| compound | space group | system | functional | result | experiment |
|---|---|---|---|---|---|
| PbO | - | sheet, +1.2% uniaxial strain in its plane, at right angles to a shortest lattice vector | DFT (PBE) | calculated energy band gap 2.73 eV | - |
| GaCuS₂ | P4/mmm | +3% uniaxial strain along [001] | CHGNet 0.3.0 (machine-learned potential) | volume 16.7 Å³ per atom | unstrained GaCuS2 (I-42d): volume 18.75 Å³/atom (diffraction) |